formula & space group & system & theory & remark & result & lab value \\
\hline
(11-20)-oriented Y2N surface & R-3m, rhombohedral & 8.7 Å film & r2SCAN meta-GGA & - & surface energy γ 1.4 J/m2 & - \\
AgAlO2 & P63/mmc & Ga substituting for Ag, 1 in 8 & HSE06 hybrid DFT & - & calculated widest band gap in the vicinity of the Fermi level 0.735 eV; calculated HOMO-LUMO energy gap ΔEHL 0.735 eV & undoped AgAlO2 (Pna21): band gap = 2.8 eV (powder) \\
LaNiSnSi & Cmcm, orthorhombic & - & DFT (PBEsol) & - & heat of formation -0.8 eV/atom & - \\
SrCaPd2O6 & Amm2 & - & r2SCAN meta-GGA & - & average volume per atom 12 Å³ per atom & - \\
(11-20)-oriented U2PN2 surface & P-3m1, trigonal & 7.5 Å film & DFT (PBEsol) & doubtful & largest on-site spin moment 0.976 μB & - \\
K2LiAs & Cmcm, orthorhombic & neutral V_K center, 32-atom cell, from the pure elements & r2SCAN+D4 & - & E_f 1.6 eV & - \\
(010)-oriented Sr3Mg2Au3Sn surface & Amm2, orthorhombic & 6.7 Å film & r2SCAN+SOC & - & density of states within about 0.2 eV of the Fermi energy 0.557 states/eV per atom & - \\
Zr3NbC2N2 & R-3m, rhombohedral & Ta_Nb center, 1 in 4 & PBEsol+DMFT & - & largest paramagnetic-state d-shell local moment at long times 0.000 μB; maximum instantaneous local moment of a d shell 1.655 μB & - \\
Ta7Mo & Pmmm, orthorhombic & - & r2SCAN meta-GGA & - & density of states within about 0.4 eV of the Fermi energy 1.111 states/eV per atom & - \\
Hf5Sn4 & P63/mcm & - & r2SCAN meta-GGA & - & density of states within about 0.4 eV of the Fermi energy 0.482 states/eV per atom & - \\
Ge5Si & C2, monoclinic & neutral V_Ge center (site 2 of 6), 48-atom cell & HSE06 hybrid DFT & - & calculated HOMO-LUMO energy gap ΔEHL 0.197 eV & - \\
CaAu2 & Imma & neutral Au vacancy, 24-atom cell & HSEsol & - & density of states within about 0.4 eV of the Fermi energy 0.289 states/eV per atom & - \\
Ag2AlGaSTe3 & P1 & - & r2SCAN meta-GGA & - & heat of formation -0.5 eV/atom & - \\
Cu2V2O7 & Fdd2 & - & r2SCAN+D3(BJ) & not the ground state & largest on-site spin moment 0.677 μB & ordered moment = 0.93 μB (for Cu, neutron diffraction) \\
scandium(III) sulfide (Sc2S3) & R-3, rhombohedral & neutral V_Sc center (site 3 of 3), 30-atom cell & r2SCAN meta-GGA & - & average displacement of first-nearest-neighbor atoms away from the defect site 0.172 Å; maximum host-atom displacement 0.228 Å & - \\
(001)-oriented NbW2Mo8 surface & C2/m, monoclinic & 11.9 Å film & r2SCAN meta-GGA & - & density of states within about 0.2 eV of the Fermi energy 0.632 states/eV per atom & - \\
VSCl & C2/m & sheet, 1 layer & DFT-LDA & doubtful & heat of formation -1.4 eV/atom & - \\
Rb2SnTe5 & Fmmm, orthorhombic & As_Te center (6-fold site), 1 in 20 & HSE12 & - & calculated widest band gap in the vicinity of the Fermi level 0.957 eV; calculated HOMO-LUMO energy gap ΔEHL 0.957 eV; total magnetization of the cell 1 μB; largest on-site spin moment 0.312 μB & - \\
Ag2ZnSiS4 & Pc & Sb substituting for S (site 2 of 4), 1 in 16 & r2SCAN+D3(BJ)-ATM & - & total magnetization of the cell 1 μB; largest on-site spin moment 0.248 μB & - \\
Si3GeS4 & Cm, monoclinic & - & SevenNet-l3i5 (machine-learned potential) & doubtful: it includes the strain energy of another functional's geometry & heat of formation -0.4 eV/atom & - \\
Ta8Cr & I4/mmm, tetragonal & - & MACE-MPA-0 (machine-learned potential) & - & incompressibility 210 GPa & - \\
Ni5Sn & R32 & neutral Sn-on-Ni antisite (next to 10 Ni and 2 Sn), 24-atom cell & BLYP & doubtful & total magnetization of the cell 0.047 μB & - \\
Zr2TaNbTe8 & P-3m1, trigonal & neutral Nb_Zr center, 36-atom cell, from the pure elements & rVV10 & - & E_f 1.5 eV & - \\
YZr4Ru5 & P4/mmm & (110) surface, 4.6 Å film & DFT (PBEsol) & - & surface energy γ 2.0 J/m2 & - \\